Q: What does PET-OMat-S (machine-learned potential) give for Al$_7$PAs$_6$ (space group R3m, rhombohedral) (-1.2% [0001] uniaxial strain)?
A: The volume per atom is 23 Å³/atom.

Q: What does DFT-PBEsol give for SbZn$_3$ (space group Pm$\bar{3}$m, cubic)?
A: The calculated density is 7.364 g/cm³, the average distance from each atom to its closest neighbor is 2.937 Å, the length of lattice vector a is 4.154 Å and the Sb-site bond length averaged over the 12 nearest neighbours is 2.937 Å.

Q: What does DFT-HSE06 give for TiCl$_4$ (tetrachlorotitanium) (space group P2/c, monoclinic) (in the unit cell of HfCl$_4$)?
A: The calculated E$_g$ (direct) is 3.790 eV.

Q: What does DFT (LDA) give for Hf3Ge3Si6N16 (space group P1) (remark: doubtful: it includes the strain energy of another functional's geometry)?
A: The formation enthalpy is -1.1 eV per atom.

Task: estimate the DFT-PBE result for B32 LiZn.
Answer: electronic DOS in a window of about ±0.2 eV centered on the Fermi energy 0.315 states/eV per atom and Fermi velocity averaged over the Fermi surface 9.963 10⁵ m/s

Q: What does DFT-r2SCAN give for Cs$_2$PbF$_6$ (space group Fm$\bar{3}$m, cubic) (under 0.5 GPa pressure)?
A: The length of lattice vector a is 9.126 Å, the calculated density is 5.129 g/cm³, the average distance from each atom to its closest neighbor is 2.336 Å, the minimum first-shell distance around Pb is 2.080 Å, the distance from lead to the furthest atom in its first coordination sphere is 2.080 Å and the volumetric change is -2.961 %.

Q: What does DFT-PBEsol give for Be2RuPt (space group P4/mmm)?
A: The minimum optical phonon frequency ω$_{min}$ at the Γ point (imaginary modes negative) is 116.9 cm^-1.

Task: estimate the DFT-PBEsol result for NaLaSn$_2$O$_6$ (space group Amm2, orthorhombic) (remark: doubtful).
Answer: direction-averaged hole mass m$_h$ (harmonic mean) 1.950 m_0

Task: estimate the revPBE result for ordered Sn$_{0.75}$Si$_{0.25}$O$_2$ (space group R$\bar{3}$, rhombohedral) (ε$_{biax}$ = +2.4% in the (0001) plane).
Answer: conduction-band effective mass 0.16 m_0

Q: What does PBE0 give for BaPbHf$_2$O$_6$ (space group P4/mmm, tetragonal)?
A: The calculated energy gap is 5.5 eV.

Task: estimate the MACE-MPA-0 (machine-learned potential) result for ScYAl$_2$O$_6$ (space group Imm2, orthorhombic).
Answer: formation enthalpy -3.4 eV per atom

Task: estimate the DFT-PBEsol result for TlAlPAs (space group Pmm2, orthorhombic) (in the unit cell of InAlPAs).
Answer: average distance from each atom to its closest neighbor 2.441 Å and Tl-site bond length averaged over the 4 nearest neighbours 2.592 Å

Q: What does PET-OMAD-S (machine-learned potential) give for filled skutterudite LaRu4As12 (space group Im-3)?
A: The longitudinal wave velocity of the polycrystalline aggregate is 5.381 km s⁻¹, the polycrystalline transverse sound velocity is 3.151 km s⁻¹ and the Debye temperature from elastic constants is 396.4 K.
In the lab, LaRu4As12 (Im-3) shows a Debye temperature of 355 K (polycrystal, calorimetric, relaxation calorimetry).

Task: estimate the r2SCAN+D3(BJ) result for NbW$_3$S$_8$ (space group Pmm2, orthorhombic) (ε$_{biax}$ = +1.2% in the (010) plane).
Answer: length of lattice vector a 3.249 Å, unit-cell parameter b 12.20 Å, unit-cell edge length c 5.634 Å, calculated density 6.697 g/cm³, average distance from each atom to its closest neighbor 2.419 Å and minimum first-shell distance around S 2.405 Å

Task: estimate the DFT-PBEsol result for CuIn$_2$SnO$_6$ (space group P$\bar{6}$m2, hexagonal) (under 10 GPa pressure).
Answer: magnetization M 0.1 μB per atom

Q: What does DFT-PBEsol give for TaMnFe4 (space group P-6m2)?
A: The volume per atom is 12 Å³/atom.

Q: What does DFT-PBE give for PdNiSi$_2$ (space group P2$_1$/m, monoclinic) ((001) biaxial strain, ε$_∥$ = +4.5%, ε$_⊥$ = 0)?
A: The average distance from each atom to its closest neighbor is 2.397 Å, the minimum first-shell distance around Pd is 2.499 Å and the distance from palladium to the furthest atom in its first coordination sphere is 2.954 Å.

Q: What does GFN1-xTB (tight binding) give for TiO$_2$ (titanium(IV) oxide) (space group P3$_2$21, trigonal) (+0.8% [1$\bar{1}$00] uniaxial strain) (remark: doubtful)?
A: The direction-averaged hole mass m$_h$ (harmonic mean) is 2.648 m_0.
Experiment gives unstrained TiO2 (anatase, I41/amd) a hole mass of 0.8 m_e.

Q: What does DFT-PBE give for HfZr2SiO8 (space group P-4m2) (at 16 GPa)?
A: The volume per atom is 10 Å³/atom.

Task: estimate the DFT-PBE result for IrNi$_3$Ge$_2$Si$_2$ (space group Pm, monoclinic) (ε$_{biax}$ = +3% in the (100) plane).
Answer: calculated energy gap 0.0 eV

Task: estimate the r2SCAN+D3(BJ) result for HgBr (mercury monobromide) (space group I4/mmm, tetragonal) (+1.6% [100] uniaxial strain).
Answer: volume per atom 30 Å³/atom
Experimentally, unstrained HgBr (I4/mmm) has a volume of 30.00 Å³/atom (diffraction).

Q: What does rev-vdW-DF2 give for ScGeBi$_3$S$_7$ (space group P3m1, trigonal)?
A: The volume per atom is 24 Å³/atom.

Task: estimate the PET-OMAD-S (machine-learned potential) result for an atomically thin sheet of NiPS$_3$ (nickel hexathiohypodiphosphate) (in-plane ε$_{xx}$ = ε$_{yy}$ = +3%) (remark: without LO-TO splitting).
Answer: top zone-centre optical mode 498 cm^-1

Task: estimate the MACE-MPA-0 (machine-learned potential) result for La2ScAlO6 (space group R-3).
Answer: bulk modulus 174 GPa

Task: estimate the SevenNet-0 (machine-learned potential) result for CsGeI$_2$Br (space group Pmmm, orthorhombic).
Answer: volume per atom 41 Å³/atom

Task: estimate the GLLB-SC result for an atomically thin sheet of ZrPtS$_2$Se$_2$ (in-plane ε$_{xx}$ = ε$_{yy}$ = +0.75%).
Answer: conduction-band effective mass 0.40 m_0

Task: estimate the DFT-PBE result for TiNi2Zn (space group Pmmm).
Answer: calculated density 7.399 g/cm³, average distance from each atom to its closest neighbor 2.559 Å, length of lattice vector a 3.008 Å, unit-cell parameter b 3.029 Å, unit-cell edge length c 5.682 Å and Ti-site bond length averaged over the 12 nearest neighbours 2.677 Å

Task: estimate the MACE-MPA-0 (machine-learned potential) result for wurtzite GaAs (space group P63mc) (+3% biaxial strain in the (0001) plane).
Answer: total energy per atom referenced to zero strain 17.65 meV/atom and average in-plane stress (σ$_{xx}$ + σ$_{yy}$)/2 (tensile > 0) 3.707 GPa

Task: estimate the LDA+U result for an atomically thin sheet of FeCl$_3$ (iron trichloride).
Answer: E$_{vac}$ − E$_{CBM}$ 6.0 eV

Q: What does PET-MAD-S 1.6 (machine-learned potential) give for an atomically thin sheet of TlGaS$_2$ (thallium thiogallate) (in-plane ε$_{xx}$ = ε$_{yy}$ = -1%)?
A: The total energy per atom referenced to zero strain is 1.565 meV/atom and the average in-plane stress σ$_{2D}$ (+ tensile, − compressive) is -0.824 N/m.

Task: estimate the DFT-PBE result for CsBiF$_6$ (caesium hexafluorobismuthate) (space group R$\bar{3}$, rhombohedral).
Answer: volume per atom 21 Å³/atom
As measured, it has a volume of 18.78 Å³/atom (diffraction).

Task: estimate the DFT-PBE result for Co$_2$PtRh (space group Cmmm, orthorhombic).
Answer: electronic DOS in a window of about ±0.2 eV centered on the Fermi energy 1.347 states/eV per atom, Fermi velocity averaged over the Fermi surface 3.067 10⁵ m/s, spin polarization near E$_F$ -45.42 %, highest spin magnetic moment among all atomic sites 1.865 μ_B, direction-averaged Drude plasma frequency 6.496 eV and directionally averaged resistivity–mean free path product 5.469 10⁻¹⁶ Ω m²